DFT results

Compound & Space group & Case & Functional & Volume per atom [Å3/atom] & experiment \\
\hline
orthorhombic C1 O2 & Ima2, No. 46 & (010)-plane biaxial strain: +1% & MACE-MPA-0 (machine-learned potential) & 9.7 & unstrained C1 O2 (Pa-3): volume 14.82 Å³/atom (150 K, diffraction) \\